First-principles data

3R-MoTe2 | GW (G0W0@r2SCAN) | calculated direct band gap 1.421 eV; vs measured: MoTe2 (P63/mmc): smallest direct gap 1.06 eV (roughly, as the A exciton's energy, at an unstated temperature, by spectroscopic ellipsometry, on exfoliated multilayer flakes)
LaNiAl (No. 189) | HSE06 | electronic density of states near the Fermi level (within about 0.2 eV) 0.604 states/eV per atom
CsLuCdBr6 (P312) | MACE-MPA-0 (machine-learned potential) | lowest zone-center optical phonon frequency (negative if imaginary) 33.30 1/cm
Fr2KH3 (No. 139) | LDA+SOC | mean atomic volume 26.6 Å^3/atom
V3Mo2 (No. 69) | PBEsol | mean atomic volume 13.8 Å^3/atom
Ga3SbS3 (Cm) | r2SCAN+SOC (remark: doubtful: it includes the strain energy of another functional's geometry) | ΔH_f -0.59 eV per atom
Sr2ScIn3O8 (No. 8) | r2SCAN+D3(BJ)-ATM (remark: doubtful: it includes the strain energy of another functional's geometry) | SrSc2O4–SrIn2O4 mixing energy (Cmcm endmembers as reference) 8.870 meV per atom
Pb2SnSSe2 (No. 164) | TPSSh | calculated bandgap 0.43 eV
FeWB4 (No. 71) | HSE06 (remark: doubtful) | lowest zone-center optical phonon frequency (negative if imaginary) 162.8 1/cm
Nb2Pd (I4/mcm), -2.4% biaxial strain in the (001) plane, other dimensions held | HSE06 | calculated bandgap 0.00 eV
BaMg2Se2S (No. 44) | evGW@r2SCAN | calculated bandgap 3.40 eV
ordered Si0.5Ge0.125Sn0.375 (No. 25), (010) in-plane biaxial strain of +1.6% | rVV10 | electronic density of states near the Fermi level (within about 0.2 eV) 0.076 states/eV per atom | E_strained − E_unstrained 4.895 meV per atom | average in-plane normal stress (+ tensile, − compressive) 1.791 GPa
ZnGeAsSb (No. 9) | r2SCAN | lowest zone-center optical phonon frequency (negative if imaginary) 62.96 1/cm
Ba2LaTaSe6 (No. 148) | HSE06 | elastic tensor component C13 32.17 GPa | elastic tensor component C33 63.62 GPa | elastic tensor component C44 12.20 GPa | Voigt-Reuss-Hill Poisson ratio ν_VRH 0.389 | isotropic aggregate V_P 3.386 km/s | polycrystalline shear wave velocity 1.443 km/s
Ni3In (No. 221), uniaxially strained by +2.4% along [001], zero transverse strain | r2SCAN | electronic density of states near the Fermi level (within about 0.2 eV) 0.703 states/eV per atom | average Fermi velocity 2.881 10⁵ m/s | degree of spin polarisation around E_F -63.52 % | maximum local spin moment 0.372 Bohr magnetons | E_strained − E_unstrained 5.015 meV per atom | uniaxial stress σ (positive in tension) 5.242 GPa
Ti2NbAl9 (No. 164) | PET-OMAD-S (machine-learned potential) | mean atomic volume 15.5 Å^3/atom
SnCd4Se5 (I-4), +2% biaxial strain in the (001) plane | PBEsol | static relative permittivity 12.8
Ga3Al2N2As3 (I-4m2) | PET-MAD-S 1.6 (machine-learned potential) | ΔH_f -0.42 eV per atom
ordered HgSe0.5Te0.5 (No. 160), (11-20) in-plane biaxial strain of +1.5% | HSE06 | E_strained − E_unstrained 3.374 meV per atom | average in-plane normal stress (+ tensile, − compressive) 1.145 GPa
ordered Cd0.75Zn0.25S0.75Te0.25 (No. 156), (0001) in-plane biaxial strain of -1.5% | BEEF-vdW (remark: without LO-TO splitting) | top zone-centre optical mode 304 1/cm
Zr5Cr (No. 65) | r2SCAN | mean atomic volume 21.9 Å^3/atom
GdCuO2 (No. 194), (0001) in-plane biaxial strain of -2% | HSE06 | maximum local spin moment 6.930 Bohr magnetons | E_strained − E_unstrained 8.110 meV per atom | average in-plane normal stress (+ tensile, − compressive) -4.128 GPa
CdSnF6 (Fm-3m) | r2SCAN0 | calculated bandgap 7.29 eV
Nowotny–Juza LiZnAs | HSE06 | calculated bandgap 1.64 eV; vs measured: band gap 1.5 eV (direct)
WNi4 (No. 87) | r2SCAN | ΔH_f -0.06 eV per atom
ordered In0.4Ga0.4Al0.2As0.6P0.4 (No. 8) | r2SCAN (remark: doubtful) | average ε_∞ 10.22 | directionally averaged long-wavelength refractive index 3.197
ZrIrAl (P63/mmc) | r2SCAN | D_calc 9.914 g/cm³ | average nearest-neighbour interatomic distance 2.715 Å | a-axis length 4.650 Å | c 5.553 Å | mean bond length between the Ir site and its 11 nearest neighbours 2.886 Å
WSe3 (No. 221) | GFN1-xTB (tight binding) | mean atomic volume 29.4 Å^3/atom
Ti2WPd (No. 123) | N12 | bulk resistivity × MFP, basal plane 9.481 10⁻¹⁶ Ω m² | c-axis resistivity scaling figure of merit (ρ_0λ) 18.41 10⁻¹⁶ Ω m²
TaN2F4 (No. 2), uniaxial strain ε = -1.5% along [001] | rVV10 (remark: doubtful: a label or description may not fit the structure that was computed) | E_strained − E_unstrained -0.020 meV per atom | uniaxial stress σ (positive in tension) -0.186 GPa
Ag2CdGeS2Te2 (No. 5) | LDA | ΔH_f -0.24 eV per atom
BeAg2HfTe3Se (P1) | PET-OMAD-S (machine-learned potential) | bulk elastic modulus 50 GPa